Compound & Symmetry & System & measured & Method & Remark & Result \\
\hline
ferroelectric orthorhombic hafnium(IV) oxide & - & - & HfO2 (P21/c): volume = 11.53 Å³/atom (diffraction) & MACE-MPA-0 (machine-learned potential) & - & volume 11 Å³/atom \\
Sb$_2$GaPAs$_2$ & Immm & at 2 GPa & - & r²SCAN & - & volume 21 Å³/atom \\
SnSi$_9$ & I$\bar{4}$ & - & - & SevenNet-0 (machine-learned potential) & - & elastic stiffness constant C$_{44}$ 44.73 GPa; Poisson's ratio (Voigt–Reuss–Hill average) 0.289; Vickers hardness (empirical model) 5.846 GPa; polycrystalline longitudinal sound velocity 6.744 km/s; transverse elastic wave velocity in the polycrystal 3.671 km/s; Debye temperature from elastic constants 438.6 K \\
MgPbS2 & Pmmn & -1% uniaxial strain along [100] & - & HSE06@PBE & - & computed VBM–CBM gap 1.6 eV \\
Sr2RuSnO6 & No. 87 & - & - & LAK & doubtful: it includes the strain energy of another functional's geometry & heat of formation -2.3 eV atom⁻¹ \\
iron digermanide & Fmmm & -2% biaxial strain in the (110) plane & - & GGA-PBEsol & doubtful & strain energy 12.49 meV per atom \\
W$_3$MoO$_{12}$ & Pmm2 & -3% biaxial strain in the (001) plane & - & GGA-PBEsol & - & mean in-plane normal stress in the tension-positive convention -12.37 GPa \\
InGa$_5$As$_5$Sb & P3m1 & -1.2% biaxial strain in the (0001) plane & - & r²SCAN & - & strain energy 3.639 meV per atom; mean in-plane normal stress in the tension-positive convention -1.907 GPa \\